When Au4Al in Im-3m, No. 229 is calculated with r²SCAN, the magnetic moment per atom is 0.0 μ_B/atom.
When CsRuO3 in P6_3/mmc, No. 194 is calculated with r²SCAN, the formation enthalpy is -1.4 eV atom⁻¹.
Measurements on BaMnO3 (P63/mmc) find a volume of 13.54 Å³/atom (diffraction). When 2H-BaMnO3 in P6_3/mmc, No. 194 is calculated with HSE, the volume is 14 Å3/atom.
We ran r²SCAN on Pr2MgReO6 in P2_1/c, No. 14 and found that its formation enthalpy is -2.9 eV atom⁻¹.
We ran r²SCAN+U on Ba2Ni2O5 in Amm2, No. 38 and found that its maximum altermagnetic splitting ΔE_max is 0.08 eV, its mean altermagnetic spin-splitting energy ⟨ΔE⟩ is 0.012 eV and its energy by which the lowest altermagnetic ordering is favored over its best non-AM competitor is 0.5 meV per magnetic atom.
When LiMnZnAs2 in I-4, No. 82 is calculated with r²SCAN, the ρ is 4.69 g/cm³, the E_hull (compound itself excluded from the hull) is 138 meV per atom, the cohesion energy is 2.82 eV atom⁻¹ and the N(E_F) is 0.18 per eV per atom.
Experimentally, PrNi5 (P6/mmm) has a formation enthalpy of -161 kJ/mol, or -0.278 eV/atom (298 K, aluminium solution calorimetry). When PrNi5 in P6/mmm, No. 191 is calculated with r²SCAN, the formation enthalpy is -0.2 eV atom⁻¹.
We ran r²SCAN on Li2MnF4 in Cmmm, No. 65 (remark: the magnetic order is undecided) and found that its largest atomic magnetic moment is 4.18 Bohr magnetons, its saturation magnetization is 0.00 T and its energy of the lowest non-ferromagnetic order relative to the ferromagnetic state is 0.0 meV per magnetic atom.